Simulation summary

GaAlB2N4(010) surface [Cm], 7.1 Å film by DFT (PBE) (remark: doubtful: it includes the strain energy of another functional's geometry) → specific surface energy 1.13 J/m2
pyrite-type GeO2 by rigid-ion Morse (force field) → V/N 8.9 Å3/atom; vs measured: GeO2 (P42/mnm): volume 9.23 Å³/atom (diffraction)
Sc2GaN3(010) surface [Immm], 6.8 Å film by DFT (PBEsol) → ionisation energy 4.06 eV
InScGa2O6 [R3] by r2SCAN meta-GGA → bulk modulus K 206 GPa
Ba2SrPt3Sb3 [R32], Bi on the Sb site, 1 in 12 by DFT (PBEsol) → average DOS within approximately ±0.4 eV of the Fermi level 0.553 states/eV per atom
GeSi2C2Sn [Cm] by r2SCAN meta-GGA → average DOS within approximately ±0.2 eV of the Fermi level 0.050 states/eV per atom
WMoSeTe3 [P3m1], Bi substituting for Se, 1 in 4 by rev-vdW-DF2 → substitutional energy 1.83 eV
SrCa [Pmma] by PET-OMAD-S (machine-learned potential) → V/N 46.0 Å3/atom
Ga3PAs2(100) surface [Imm2], 7.9 Å film by HSE06@PBE → calculated energy gap 1.71 eV
Ca2AsCl [P3m1], under +1.5% of biaxial strain in the (0001) plane (on the ordered crystal's own axes) by LDA+U → calculated largest spacing between adjacent energy levels near the Fermi level 1.624 eV, calculated energy gap between occupied and unoccupied states 1.624 eV
TaHgS2 [R-3m], (11-20) surface, 6.6 Å film by DFT (PBEsol) → E_vac − EF 4.96 eV
G-phase MnAl12 by r2SCAN meta-GGA → V/N 15.6 Å3/atom
Tl6TeO6(0001) surface [R-3], 7.5 Å film by r2SCAN meta-GGA → ionisation energy 5.77 eV
HfTiO4(010) surface [P21212], 7.6 Å film by RPBE (remark: doubtful: it includes the strain energy of another functional's geometry) → specific surface energy 1.12 J/m2
CsKRb2Zr2F12 [P3m1] by PET-MAD-S 1.6 (machine-learned potential) → polycrystalline shear modulus in the Voigt-Reuss-Hill approximation 13.75 GPa, Young's modulus (Voigt–Reuss–Hill average) 35.40 GPa, max. Γ phonon freq. (computed cell) 564.9 cm-1, mixing energy relative to CsRbZrF6 and KRbZrF6 in the P-3m1 structure 2.221 meV per atom, Poisson's ratio (Hill) 0.287, polycrystalline P-wave velocity 3.410 km/s
RbTi2CP [P4mm] by DFT (PBEsol) → V/N 22.6 Å3/atom